DFT results

r2SCAN meta-GGA predicts that CePt$_{2}$Sn$_{2}$Th (space group P$\bar{4}$m2) has a net magnetic moment of 0.0 μB per atom. r2SCAN+rVV10 gives Cl$_{4}$NbO$_{3}$W (space group Cm) a highest plasma frequency of 1.05 eV and a ratio of the highest to the middle plasma frequency of 1.9. r2SCAN+rVV10 gives NaRbTe$_{3}$Ti (space group Cmcm) a net magnetic moment of 0.0 μB per atom. r2SCAN+rVV10 predicts that Ag$_{2}$Br$_{2}$HgSe (space group Cmc2$_{1}$) has a theoretical band gap of 1.4 eV. HSE06 hybrid DFT gives AsMg$_{6}$N$_{2}$Sb (space group P4/mmm) a theoretical band gap of 1.8 eV. DFT-LDA gives InPb$_{3}$ (space group Pm$\bar{3}$m) a repulsion by spin fluctuations μₛ of 0.06. r2SCAN meta-GGA predicts that Ca13Mg8Te7O42 (space group Cm) has a density of 4.65 g/cm³, an energy above competing phases of 30 meV/atom and a cohesive energy of 5.02 eV/atom. r2SCAN+rVV10 gives HgCrO4 (space group Pmn21) a net magnetic moment of 0.0 μB per atom. r2SCAN+rVV10, from the Fermi surface gives Pd$_{6}$S (space group P$\bar{3}$1c) a mean plasma frequency of 3.42 eV. r2SCAN meta-GGA gives Cu$_{2}$KSe$_{2}$ (space group I4/mmm) a width of the clear window above the lowest plasmon of 0.42 eV, a width of the hyperbolic range of photon energy of 0.13 eV, a chroma C* of 19, a lightness L* of 50, a redness a* of -12 and a yellowness b* of 15. r2SCAN+rVV10 predicts that GeInS$_{3}$ (space group R$\bar{3}$) has a density-of-states mass of the electrons of 0.22 mₑ, an electron mass in the lightest direction of 0.19 mₑ, an electron mass in the heaviest direction of 0.35 mₑ, an electrons' distance to the next band at their edge of 1.20 eV, a density-of-states mass of the holes of 1.99 mₑ and a hole mass in the lightest direction of 0.84 mₑ. r2SCAN+rVV10 predicts that vacancy-ordered double perovskite Cl$_{6}$Cs$_{2}$Te (space group Fm$\bar{3}$m) has a theoretical band gap of 2.8 eV. Experiment gives it an optical gap of 2.51 eV (powder, optical absorption edge).